| compound | space group | theory | remark | E_f [eV per atom] | measured |
|---|---|---|---|---|---|
| hexagonal BaRh2Zn3 | P6/mmm | r2SCAN meta-GGA | - | -0.39 | - |
| KLiBe2P2 | P-3m1 | DFT-LDA | doubtful: it includes the strain energy of another functional's geometry | -0.52 | - |
| tetragonal barium silicide (BaSi2) | I41/amd | WC | - | -0.48 | BaSi2 (Pnma): formation enthalpy = -0.529 eV/atom (298 K) |
| monoclinic Hf2TiS4Se2 | Cm | r2SCAN+rVV10 | - | -1.67 | - |
| monoclinic Ba3Hf3Sb5P | Cm | SevenNet-l3i5 (machine-learned potential) | - | -0.82 | - |
| rhombohedral Sc2GeTe | R-3m | revTPSS | - | -1.12 | - |
| rhombohedral MoPd4 | R-3m | MACE-MPA-0 (machine-learned potential) | - | -0.04 | - |
| Sc2SeS | R3m | r2SCAN+rVV10 | doubtful: it includes the strain energy of another functional's geometry | -1.94 | - |
| VMo | Pm-3m | r2SCAN meta-GGA | - | -0.13 | - |
| trigonal Sr3Hg2Mg2P4 | P-3m1 | OFR2 | - | -0.80 | - |
| cubic Sr2AuAs | Fm-3m | DFT (PBEsol) | - | -0.95 | - |
| cubic Ti2MoAu | Fm-3m | BEEF-vdW | - | -0.22 | - |
| tetragonal ZrTiNi2Cu2In2 | P-4m2 | r2SCAN meta-GGA | - | -0.33 | - |
| trigonal Mg2Al2S2Se3 | P-3m1 | r2SCAN meta-GGA | doubtful: it includes the strain energy of another functional's geometry | -1.33 | - |
| ZrPdNiSn | F-43m | DFT (PBEsol) | - | -0.63 | - |
| beta-CuCNS | R3m | PET-MAD-S 1.6 (machine-learned potential) | - | 0.08 | - |
| rhombohedral ZrNb2C2 | R-3m | DFT (PBEsol) | - | -0.71 | - |
| hexagonal LiAuGe2 | P-6m2 | HSE06 hybrid DFT | - | 0.44 | - |
| orthorhombic Co2Al2GaSi | Imma | GAM | - | -0.24 | - |
| tetragonal LuSb2O4Cl | P4/mmm | r2SCAN+D3(BJ) | - | -2.24 | - |
| tetragonal CuAl4Si | I41/amd | DFT (PBEsol) | - | -0.04 | - |
| tetragonal ZrGaAl2 | I4/mmm | DFT (PBEsol) | - | -0.52 | - |
| Lu2TeSeH2 | P-6m2 | MS2 | doubtful: it includes the strain energy of another functional's geometry | -1.29 | - |
| V2Fe | Fddd | r2SCAN meta-GGA | - | 0.15 | - |
| trigonal ZrPt2SSe5 | P3m1 | MS-B86bl | doubtful: it includes the strain energy of another functional's geometry | -0.64 | - |
| orthorhombic dimolybdenum nitride (Mo2N) | Pmmn | DFT-LDA | - | -0.60 | Mo2N (I41/amd): formation enthalpy = -69.61 kJ/mol (powder, 298 K, combustion calorimetry) |
| rhombohedral CdZn4S5 | R3m | r2SCAN+SOC | - | -0.94 | - |
| rhombohedral Cs3Li3As2 | R-3m | r2SCAN+D3(BJ)-ATM | - | -0.64 | - |
| V2TaNbC4 | Pmmm | HSE06 hybrid DFT | - | -0.56 | - |
| trigonal CaMgPd2Ga2 | P-3m1 | GAM | doubtful: it relaxed to a cell whose proportions differ from the given one's by over 8% | -0.52 | - |
| tetragonal KNa2CuO2 | I4/mmm | r2SCAN meta-GGA | - | -1.23 | - |
| monoclinic Mg3Zn2O5 | C2/m | HSE06 hybrid DFT | - | -2.25 | - |